Ba2ZnSi2O7 (C2/c): theory against experiment

Static dielectric constant. Calculations give 11.5 with RPBE, 9.39 with PBE0, 9.52 with HSE06, 10.5 with BLYP, 9.54 with B3LYP, 9.01 with r²SCAN, 9.2 with LDA, 8.81 with r2SCANh, 11.2 with revPBE, 9.7 with PBE+D3, 9.81 with PBEsol, 9.76 with revPBE+D3, 10.4 with PBE and 9.02 with HSEsol. In the lab it is 7.5 (ceramic, microwave frequency) and 7 (polycrystal, microwave measurement).

Volume. Calculations give 14.75 Å³/atom with r2SCAN+D4, 15.42 Å³/atom with B3LYP, 14.71 Å³/atom with r2SCAN+D3, 15.33 Å³/atom with PBE, 14.89 Å³/atom with r2SCAN+U, 14.96 Å³/atom with PBE0, 14.16 Å³/atom with LDA, 14.89 Å³/atom with r²SCAN, 15.87 Å³/atom with BLYP, 14.49 Å³/atom with HSE06+D3, 15.93 Å³/atom with RPBE, 14.98 Å³/atom with HSE06, 15.78 Å³/atom with revPBE and 14.67 Å³/atom with PBEsol. Experiment gives 14.81 Å³/atom (293 K, diffraction).